Simulation summary

tetragonal Fe-Co-In compound Fe₃CoIn₄ in P4/mmm, no. 123 by PBEsol+DMFT -> largest long-lived d-shell local moment in the paramagnetic state 1.579 μ_B, maximum equal-time d-shell moment 2.182 μ_B, quasiparticle mass renormalization 3.259
tetragonal Mg-Ta-Pd compound Mg₂TaPd₃ in P4/mmm, no. 123 by PET-MAD-S 1.6 (machine-learned potential) -> bulk elastic modulus 110 GPa
hexagonal ordered Mo₀.₅W₀.₅N₂ in P6̄m2, no. 187, 1 + 1 superlattice by PBEsol+DMFT -> largest long-lived d-shell local moment in the paramagnetic state 0.000 μ_B, maximum equal-time d-shell moment 1.659 μ_B
MnFeCo2Si2 in P21/c, 2 + 2 superlattice by HSE06 hybrid DFT (remark: doubtful: the cell isn't fully relaxed) -> mean atomic volume 11.9 Å³/atom
orthorhombic Nb-Pd compound NbPd₃ in Pmmn, no. 59 by HSE06 hybrid DFT -> electronic density of states near the Fermi level (within about 0.4 eV) 0.416 states/eV per atom
Ge in P43212 by vdW-DF3-opt1 -> mean atomic volume 20.7 Å³/atom [expt.: volume = 20.45 Å³/atom (diffraction)]
1T-NbTe2 in P-3m1 by rev-vdW-DF2 -> lattice parameter a 3.672 Å, unit-cell parameter c 6.798 Å, D_calc 7.282 g cm⁻³, mean NN distance 2.805 Å, mean separation ⟨d⟩ between niobium and its 6 closest neighbors 2.805 Å [expt.: NbTe2 (C2/m): density = 7.6 g/cm³; NbTe2 (P-3m1): a = 3.66 Å (nanostructure)]
rhombohedral BaZnO₂ (barium zincate) in R3̄m, no. 166 by rSCAN -> computed bandgap energy 2.80 eV